C30H36S4 (P-1): theory against experiment

### Volume
| source | value | notes |
|---|---|---|
| lab | 9.75 Å³/atom | 293 K, diffraction |
| r2SCAN+rVV10 | 9.2 Å³/atom | calculated |